Calculated properties

- Sr₂PtSO₆ (I4/m): GGA-PBE E_f -1.5 eV atom⁻¹
- ordered SrZr₀.₅Ti₀.₅S₃ (P3̄m1): SevenNet-0 (machine-learned potential) (remark: without LO-TO splitting) top zone-centre optical mode 370 1/cm
- TiBiAl2O6 (R3), +1.5% shear strain between [11-20] and [1-100]: GGA-PBEsol largest atomic spin magnetic moment 0.810 μB, E(ε) − E(0) -0.440 meV/atom, τ 0.875 GPa
- Ta₃As₅ (Pmmm), at 12 GPa: r²SCAN volume per atom 16 A^3/atom
- Pd₈In₃Sn (P6̄m2): GGA-PBE mass per unit volume 10.59 g/cm3, average nearest-neighbor distance ⟨dNN⟩ 2.707 angstrom, a-axis lattice constant 4.573 angstrom, c-axis lattice parameter 11.38 angstrom, average nearest-neighbor distance at the 11-coordinate Sn site 2.863 angstrom
- MoP (P-6m2), -1% biaxial strain in the (10-10) plane: r²SCAN (remark: without LO-TO splitting) top zone-centre optical mode 419 1/cm; vs lab value: unstrained MoP (P-6m2): highest zone-centre phonon 409 cm⁻¹ (single crystal, Raman at room temperature)
- ordered LuSi₀.₅Ge₀.₅ (Pmn2₁): LDA volume per atom 19 A^3/atom
- ordered ZnS₀.₇₅Se₀.₂₅ (P3m1), -1% uniaxial strain along [0001]: LDA calculated lowest direct bandgap 1.651 eV
- Ca₂ZrSnO₆ (Amm2): LAK electron band mass 0.43 mₑ
- PdNi₃Ag₂Sn₂ (Pm): SevenNet-l3i5 (machine-learned potential) E_f -0.1 eV atom⁻¹
- NiCu₉ (P6̄m2), +2% uniaxial strain along [11-20]: GGA-PBEsol a-axis lattice constant 2.501 angstrom, c-axis lattice parameter 20.62 angstrom, mass per unit volume 9.247 g/cm3, average nearest-neighbor distance ⟨dNN⟩ 2.496 angstrom, minimum first-shell distance around Ni 2.484 angstrom, longest Ni bond length in the first coordination shell 2.554 angstrom
- ZrTa₂NbN₄ (Cmmm): GGA-PBE density of states within about 0.2 eV of the Fermi energy 0.390 states/eV per atom